Computed values

Compound; Symmetry; Case; observed; Method; Remark; Result
cubic Ta2RuRh; Fm-3m; -; -; PET-OMAD-S (machine-learned potential); -; V/N 15.6 Å3/atom
ZnTiN2; P3m1; -; -; DFT (PBEsol); -; C44 45.69 GPa
MgLaMn2Al; I-4m2; -; -; HSE06 hybrid DFT; doubtful: it relaxed to a cell whose proportions differ from the given one's by over 8%; "shear sound speed (polycrystalline) 2.150 km s⁻¹; Debye temperature from elastic constants 248.8 K"
tetragonal NaLiCuPS4; I-4; under biaxial strain of -1.6% in the (001) plane; -; CHGNet 0.3.0 (machine-learned potential); -; V/N 20.3 Å3/atom
orthorhombic V5Ni; Cmmm; at 4.5 GPa; -; HISS; -; density of states N(E) averaged over approximately EF ± 0.2 eV 0.739 states/eV per atom
tetragonal YRu2B2; I4/mmm; -; -; DFT (PBEsol); -; "density of states N(E) averaged over approximately EF ± 0.2 eV 0.554 states/eV per atom; Voigt–Reuss–Hill shear modulus 51.47 GPa; Hill Young's modulus EH 126.1 GPa; C11 146.9 GPa; C12 -1.66 GPa; C13 64.00 GPa"
tetragonal Zn2GeSiSb4; I-42m; -; -; HSE06 hybrid DFT; -; calculated electronic band gap 0.00 eV
paramontroseite vanadium dioxide; -; -; volume 11.21 Å³/atom (diffraction); HISS; -; V/N 10.7 Å3/atom